Computed values

Ga<sub>3</sub>AlP<sub>3</sub>As (Cm) (biaxial ε<sub>∥</sub> = +3%, (010) plane) was studied in GFN1-xTB (tight binding), where its volume equals 23 Å³/atom.

Within GGA-PBE, orthorhombic calcium bromide ([010] axis strained uniaxially by -1%) is found to have a volume of 34 Å³/atom. In the lab, unstrained CaBr2 (Pnnm) shows a volume of 32.74 Å³/atom (diffraction).

Within EAM (force field), TiCoCu<sub>2</sub> (P4mm) (under an applied pressure of 4.5 GPa) (remark: doubtful: it relaxed to a cell whose proportions differ from the given one's by over 8%) is found to have a volume of 13 Å³/atom.

TiAlO3 (R3c) (+2% uniaxial strain along [1-100]) was studied in GGA-PBEsol, where its volume equals 10 Å³/atom.

Within rigid-ion Morse (force field), Ni4TiGeO8 (F-43m) (+1.5% biaxial strain in the (111) plane) is found to have a volume of 11 Å³/atom.

kesterite-type copper zinc germanium selenide ([110] axis strained uniaxially by -1%) was studied in GGA-PBEsol, where its volume equals 21 Å³/atom. Measurements on unstrained Cu2ZnGeSe4 (I-42m) find a volume of 21.73 Å³/atom (diffraction).

Al<sub>3</sub>PAs<sub>2</sub> (P3m1) was studied in PET-MAD-S 1.6+D3(BJ) (machine-learned potential), where its volume equals 22 Å³/atom.

Within GGA-PBEsol, PbBeS<sub>2</sub> (P3m1) is found to have a volume of 22 Å³/atom.